DFT results

[PW91] NiCoSi4 in #166, (10-10) biaxial strain, ε = +3%: theoretical electronic band gap = 0.00 eV
[r2SCAN+rVV10] SbTaC2 in P3m1: density of states within about 0.4 eV of the Fermi energy = 0.210 states/eV per atom
[HSE06 hybrid DFT] VZn4N4 in #215: theoretical electronic band gap = 0.00 eV
[DFT (PBEsol)] Ag2ZnSnTe4 in I-42m, -4.5% uniaxial strain along [001], other dimensions held: ΔE vs. the undeformed cell = 13.01 meV/atom, stress along the uniaxial loading direction (positive for tension) = -2.957 GPa
[PET-OMAD-S (machine-learned potential)] C54 titanium disilicide, +1% axial strain in the [001] direction: cell volume per atom = 13.9 A^3/atom; vs observed: unstrained TiSi2 (Fddd): volume = 14.14 Å³/atom (diffraction)
[HSE06@PBE] ZnMgSe2 in #166, 1.5 GPa: theoretical lowest direct band-gap energy E_dir = 1.492 eV
[PBE+D3(BJ)] GaInSSe in #187, -1% axial strain in the [0001] direction: cell volume per atom = 25.1 A^3/atom
[r2SCAN meta-GGA] HfWN2 in P-6m2: formation enthalpy = -0.88 eV/atom
[DFT (PBE)] A-gadolinium oxide, -4.5% axial strain in the [1-100] direction: net magnetic moment μ = 2.80 μB/atom
[DFT (PBE)] NbLuSe4, atomically thin sheet, uniaxial strain of +1.5% in the sheet plane, transverse to the shortest primitive vector: in-plane transverse strain = -0.241 %
[HSE06@PBE] AgSrSBr in #129: theoretical electronic band gap = 1.90 eV
[DFT (PBE)] TaLi2PO6 in #148: bulk modulus = 183 GPa
[MACE-MPA-0 (machine-learned potential)] Ga2Co6Mn3Ge in #164: lowest zone-center optical phonon frequency (negative if imaginary) = 93.45 1/cm
[MACE-MPA-0 (machine-learned potential)] NbZrF6 in #139: bulk modulus = 77 GPa
[PBE0] SnGeSeTe in #31, (010) biaxial strain, ε = +3%: theoretical lowest direct band-gap energy E_dir = 1.556 eV
[PET-OMat-S (machine-learned potential)] Ca2Zr2Se3Te3 in Amm2: lowest zone-center optical phonon frequency (negative if imaginary) = -62.47 1/cm
[PBE+D3(BJ)] TiS2 in P-3m1: cell volume per atom = 18.0 A^3/atom; vs observed: volume = 19.14 Å³/atom (diffraction)
[LAK] BiZnS in #62 (remark: doubtful: it includes the strain energy of another functional's geometry): formation enthalpy = -0.41 eV/atom
[DFT (PBE)] NbTa3As3P in #5: minimum first-shell coordination distance d_min of As = 2.601 Å, distance from As to its farthest first-shell neighbor = 2.643 Å
[AM05] open-framework Si (Si24) in Cmcm: transverse acoustic velocity v_T in polycrystalline form = 4.709 km s⁻¹, θ_D from the mean sound velocity = 557.6 K; vs observed: Si (cubic, Fd-3m): transverse speed of sound = 5.3 km/s; Si (phase not stated): Debye temperature = 645 K (low-temperature value)
[DFT (PBEsol)] cubic spinel cadmium indate, (110) biaxial strain, ε = +2.25%: theoretical lowest direct band-gap energy E_dir = 0.721 eV
[DFT (PBEsol)] Mo2WGeSi5 in #8: cell volume per atom = 13.6 A^3/atom
[MACE-MPA-0 (machine-learned potential)] Ta3Cr2HfN6 in #25: lowest zone-center optical phonon frequency (negative if imaginary) = -53.29 1/cm
[DFT (PBEsol)] ScGa2InN4 in #156, -1% axial strain in the [0001] direction: ΔE vs. the undeformed cell = 0.858 meV/atom, stress along the uniaxial loading direction (positive for tension) = -2.151 GPa